Calculated properties

PET-MAD-S 1.6 (machine-learned potential) gives K<sub>2</sub>AuAs (space group Cmcm) (ε<sub>biax</sub> = -2% in the (001) plane) a volume per atom of 28.9 Å3/atom.
PBE+D3(BJ) gives tetragonal bismuth oxybromide (space group P4/nmm) (ε<sub>biax</sub> = +0.8% in the (001) plane) a strain perpendicular to the (001) plane of -1.360 %.
r²SCAN+D3(BJ) gives cesium hexafluorogermanate (Cs<sub>2</sub>GeF<sub>6</sub>) (space group Fm-3m) a computed direct band gap of 7.301 eV.
PBEsol predicts that VNbO<sub>4</sub> (space group P2<sub>1</sub>) has a density of states within about 0.4 eV of the Fermi energy of 0.441 states/eV per atom, a spin polarization ratio near the Fermi energy of 71.20 % and a largest local spin magnetic moment μ<sub>spin</sub> of 1.619 μ_B.
HSE06 gives CsCu<sub>2</sub>I<sub>3</sub> (space group Cmcm) a computed energy gap of 3.27 eV.
PBE predicts that beta-strontium disilicide (space group I4<sub>1</sub>/amd) has a volume per atom of 23.0 Å3/atom. Experiment gives it a volume of 22.63 Å³/atom (diffraction).
MACE-MPA-0 (machine-learned potential) gives CaBGeC (space group P4/nmm) (remark: without LO-TO splitting) a maximum zone-center phonon frequency (no LO-TO splitting) of 1063 1/cm.
revPBE predicts that InGa<sub>2</sub>As<sub>3</sub> (space group P6<sub>3</sub>mc) has a computed energy gap of 0.00 eV.